Simulation summary

compound & system & functional & atomic volume [A^3/atom] & expt. \\
\hline
M'-type lutetium orthotantalate & (100)-plane biaxial strain: -2.4% & DFT-r2SCAN & 11.5 & unstrained LuTaO4 (P2/c): volume = 11.92 Å³/atom (diffraction) \\